crystal  symmetry  system  method  remark  result  lab value
WIr₅Al₄  P4/mmm, #123  (110) surface plane, 4.1 Å film  PET-OMat-S (machine-learned potential)  -  surface energy 2.3 J/m2  -
Hf₂S  P3̄m1, #164  -  HISS+SOC  -  theoretical band gap 0.0 eV  -
CaYSeS  R3m, #160  (112̄0) surface plane, 5.9 Å film  DFT (LDA)  -  work function 2.9 eV  -
Zn₄SSe₃  P3m1, #156  neutral interstitial copper, 32-atom cell  PBEsol+U  doubtful: the moment doesn't fit the electron count, so bands are partly filled on this k-mesh  theoretical widest gap near the Fermi level 1.171 eV; theoretical gap between filled and empty levels 0.000 eV  -
VSn₂  P6₄22, #181  (0001) surface plane, 12.1 Å film  DFT-PBEsol  doubtful  net moment 0.1 μB/atom  -
thortveitite-type Zn₂V₂O₇  -  -  PET-OMAD-S (machine-learned potential)  -  volume 12 Å³/atom  volume = 12.71 Å³/atom (diffraction)
PdF4  -  (100) film, about 12 Å thick, with Cl for the outermost F  PBEsol+DMFT  -  largest lasting moment of a d shell in the paramagnet 0.109 μB; largest instantaneous moment of a d shell 1.150 μB  -
Nb₅Se₄  I4/m, #87  tantalum incorporated on the niobium sublattice (12-fold site), 1 in 15  r²SCAN+SOC  doubtful: it includes the strain energy of another functional's geometry  substitution energy 0.3 eV  -
Fe₂Pt₃Al  Cmmm, #65  (010) surface plane, 17.5 Å film  HISS  -  density of states within about 0.2 eV of the Fermi level 0.239 states/eV per atom; spin polarisation near the Fermi level -13.85 %; largest spin moment on one atom 3.535 μB  -
Pt₂Ni₃Al₅  P4/mmm, #123  neutral missing nickel atom (8-fold site), 40-atom cell, from the pure elements  PET-OMat-S (machine-learned potential)  -  defect formation energy 1.0 eV  -
MgPSe3  -  Si substituting for P in a sheet, 12.5% Si  DFT-r2SCAN  doubtful  net spin moment of the cell 1 μB  -
Y₅PdIn₄  P4/mmm, #123  (101) surface plane, 13.8 Å film  DFT-r2SCAN  -  mean distance to the nearest neighbour 3.084 Å; distance between the film's outermost nuclei 13.31 Å; shortest distance between two atoms 2.776 Å  -